Calculated properties

Crystal & Symmetry & Case & Functional & Calculated VBM–CBM gap [eV] & observed \\
\hline
Ni2CuSb & Fm-3m, #225 & (110) surface plane, d_slab = 10.4 Å & HSE & 0.0 & - \\
BaSr2LaIn4 & I4/mmm, #139 & - & HSEsol & 0.0 & - \\
NbGe & - & thin (001)-oriented layer, around 10 Å in thickness & r²SCAN & 0.0 & - \\
Ga5PAs4 & I-4m2 & (100) surface, 4.0 Å film & r²SCAN & 1.9 & bulk Ga5PAs4 (alloy, F-43m): band gap = 1.62 eV (300 K) \\
Cr2Ta2C3 & C2/m, #12 & - & HISS & 0.0 & - \\
RbAgF2 & R-3m, #166 & - & HSE03 & 4.0 & - \\
IrCoPtAl & P4mm, #99 & - & HSE & 0.0 & - \\
LaScNi2Ga2 & P-3m1, #164 & (10-10) surface plane, d_slab = 3.7 Å & r2SCAN+rVV10 & 0.0 & - \\